Benchmark for B2H6 (P21/c)

Volume. In the lab it is 9.92 Å³/atom (diffraction). Calculations give 8.73 Å³/atom with r2SCAN+rVV10 and 8.99 Å³/atom with r2SCAN+D4.